Calculated properties

Cu1 Nb1 Rh2 (P4/mmm) by DFT-LDA (remark: without LO-TO splitting) → highest Γ-point phonon frequency 242 1/cm
Cd1 O3 Sr2 (P-3m1) by PET-OMAD-S (machine-learned potential) (remark: without LO-TO splitting) → highest Γ-point phonon frequency 443 1/cm
Al1 As2 Ga2 In1 N2 (Pm) by DFT (r2SCAN) (remark: without LO-TO splitting) → highest Γ-point phonon frequency 596 1/cm
Cd1 Mg1 O3 Zn1 (P-3m1), [0001] axis strained uniaxially by -3% by DFT (PBEsol) (remark: without LO-TO splitting) → highest Γ-point phonon frequency 589 1/cm
cubic perovskite strontium ferrate(IV) (Pm-3m), [001] axis strained uniaxially by +3% by DFT (PBEsol) (remark: without LO-TO splitting) → highest Γ-point phonon frequency 549 1/cm [experiment: unstrained SrFeO3 (cubic perovskite, Pm-3m): highest zone-centre phonon 559 cm⁻¹ (300 K, far-infrared ellipsometry)]
RuNi2Ag (R-3m) by PET-OMat-S (machine-learned potential) (remark: without LO-TO splitting) → highest Γ-point phonon frequency 254 1/cm
C4 Nb1 Si2 Ta1 (P3m1), biaxial ε∥ = -1.5%, (10-10) plane by DFT (PBEsol) (remark: without LO-TO splitting) → highest Γ-point phonon frequency 751 1/cm
MgGa2SiN4 (I-42m) by DFT (PBEsol) (remark: without LO-TO splitting) → highest Γ-point phonon frequency 794 1/cm
S1 Sb1 Ti2 (R3m) by DFT (PBEsol) (remark: without LO-TO splitting) → highest Γ-point phonon frequency 398 1/cm
Cu1 Nb1 Ni1 Ru1 (Pmmm) by HSEsol (remark: without LO-TO splitting) → highest Γ-point phonon frequency 268 1/cm
strontium molybdate (SrMoO4) (R-3m) by DFT (r2SCAN) (remark: without LO-TO splitting) → highest Γ-point phonon frequency 804 1/cm [experiment: SrMoO4 (I41/a): highest zone-centre phonon 888 cm⁻¹ (spontaneous Raman)]
Br1 Cl4 I1 S1 Tl2 (I4mm) by hybrid DFT (HSE06) (remark: without LO-TO splitting) → highest Γ-point phonon frequency 335 1/cm